Simulation summary

Zr3AlC (Pm-3m) by WC -> density of electronic states g(E) within roughly 0.2 eV on either side of the Fermi level 0.469 states/eV per atom
Ba2 F2 O1 Se2 V2 (I4/mmm, tetragonal), +1.5% uniaxial deformation along [100], cell otherwise fixed by SevenNet-0 (machine-learned potential) (remark: not the ground state) -> lowest optical-branch frequency at the BZ center (negative for an imaginary mode) -177.6 cm-1
Si1 Zr2 (I4/mcm, tetragonal) by AM05 -> cell volume per atom 18.9 Å³/atom; vs observed: volume = 19.39 Å³/atom (diffraction)
ordered Hg0.25Cd0.75Te (Amm2, orthorhombic) by DFT-HSE06 -> density 6.155 g/cm^3, mean nearest-neighbor separation 2.841 Å, cell length a 4.647 Å, b-axis lattice constant 9.285 Å, cell length c 13.11 Å, average nearest-neighbor distance at the 4-coordinate Cd site 2.841 Å
Cu8 Ru1 (I4/mmm, tetragonal), under 12 GPa pressure by DFT-r2SCAN -> cell volume per atom 11.1 Å³/atom
Cr1 Mo3 Ru2 (R-3m, rhombohedral) by MACE-MPA-0 (machine-learned potential) -> lowest optical-branch frequency at the BZ center (negative for an imaginary mode) 74.09 cm-1
Ca1 La2 O6 Zr1 (R3, rhombohedral) by DFT-r2SCAN -> second-order elastic constant C33 126.1 GPa, second-order elastic constant C44 56.12 GPa, polycrystalline Poisson's ratio ν (Hill average) 0.283, polycrystalline longitudinal sound velocity 5.821 km s⁻¹, polycrystalline transverse sound velocity 3.201 km s⁻¹, θ_D from the mean sound velocity 430.8 K
Au2 Hg1 S3 Sn1 Te1 (Cm, monoclinic) by PBEsol+D3(BJ) (remark: doubtful: it includes the strain energy of another functional's geometry) -> heat of formation -0.08 eV/atom
C1 Si5 (P3m1, trigonal), (0001)-plane biaxial strain: +0.8% by DFT-PBEsol -> cell volume per atom 16.8 Å³/atom
Cl (Cmce, orthorhombic), under 8 GPa pressure by HSE06+D3 -> calculated E_g^dir 4.165 eV
YAgTe2 (P-3m1) by DFT-HSE06 -> second-order elastic constant C13 32.11 GPa, second-order elastic constant C33 79.56 GPa, second-order elastic constant C44 14.15 GPa, polycrystalline Poisson's ratio ν (Hill average) 0.336, polycrystalline longitudinal sound velocity 3.343 km s⁻¹, polycrystalline transverse sound velocity 1.663 km s⁻¹
HfGeO4 (I-4m2) by DFT-PBEsol -> ε(0) 12.6
Ge1 O2 (I4_1/amd, tetragonal) by DFT (LDA) -> calculated E_g^dir 2.534 eV; vs observed: Ge1 O2 (rutile, P42/mnm): band gap = 4.6 eV (single crystal, spectroscopic ellipsometry)
TiNiAs (P63/mmc), on the lattice of HfNiAs by PET-OMat-S (machine-learned potential) -> lowest optical-branch frequency at the BZ center (negative for an imaginary mode) 25.94 cm-1
Ag1 Al2 As1 Se2 (I-4m2, tetragonal) by PET-OMAD-S (machine-learned potential) -> G_Hill 24.06 GPa, Hill Young's modulus E_H 63.97 GPa, second-order elastic constant C11 103.3 GPa, second-order elastic constant C12 32.10 GPa, second-order elastic constant C13 51.65 GPa, second-order elastic constant C33 85.48 GPa
F (Fmmm), at 3 GPa by rVV10 (remark: without LO-TO splitting) -> maximum zone-center phonon frequency (no LO-TO splitting) 908 cm-1
1T-PdSe2, applied [0001]–[1-100] shear of +2.25% by HISS -> lowest optical-branch frequency at the BZ center (negative for an imaginary mode) 159.9 cm-1
CuPt4Al5 (P4/m) by PET-MAD-S 1.6 (machine-learned potential) (remark: doubtful: it relaxed to a cell whose proportions differ from the given one's by over 8%) -> heat of formation -0.86 eV/atom
Mg2 Pd1 Sc2 (I4/mmm, tetragonal) by WC -> density of electronic states g(E) within roughly 0.2 eV on either side of the Fermi level 0.705 states/eV per atom
Sr2Se3S3 (P1) by r2SCAN+D3(BJ)-ATM (remark: doubtful: it includes the strain energy of another functional's geometry) -> heat of formation -1.23 eV/atom
ordered Ag2CdSiSe0.5S3.5 (Pm, monoclinic) by DFT-HSE06 -> calculated band-gap energy 1.97 eV
tetradymite-type Bi2Te2Se (R-3m, rhombohedral), applied [11-20]–[1-100] shear of +1.8% by PET-MAD-S 1.6+D3(BJ) (machine-learned potential) -> lowest optical-branch frequency at the BZ center (negative for an imaginary mode) 36.52 cm-1
Ag1 Cu1 Ga1 Sc1 (F-43m, cubic) by DFT-PBEsol -> bulk modulus 112 GPa
Au1 Pt6 Sb1 (Fm-3m, cubic) by vdW-DF-C09 -> cell volume per atom 16.1 Å³/atom
β-cristobalite AlPO4 (F-43m) by DFT-PBEsol -> cell volume per atom 17.7 Å³/atom; vs observed: AlPO4 (P3121): volume = 12.89 Å³/atom (diffraction)
AlGa3PAsSb2 (Pm) by DFT-HSE06 -> cell volume per atom 25.1 Å³/atom
Pd2AuAgSn (P3m1) by DFT-PBEsol -> heat of formation -0.19 eV/atom
Ni3 Ta1 (Fmmm, orthorhombic) by DFT-r2SCAN -> cell volume per atom 12.0 Å³/atom; vs observed: Ni3 Ta1 (Pmmn): volume = 12.22 Å³/atom (diffraction)
Mg1 Rb2 Se4 Si1 (I-42m, tetragonal) by DFT-PBEsol -> bulk modulus 23 GPa
ordered CdAl0.75Ga0.25AsO (P1, triclinic), in the unit cell of Mg4Al3GaAs4O4 by DFT-r2SCAN (remark: without LO-TO splitting) -> maximum zone-center phonon frequency (no LO-TO splitting) 734 cm-1
Al2 Cd3 La1 (P6/mmm, hexagonal) by DFT-HSE06 -> heat of formation -0.20 eV/atom
Pb1 S1 Te3 Zn3 (R3m, rhombohedral) by DFT-PBEsol -> cell volume per atom 28.9 Å³/atom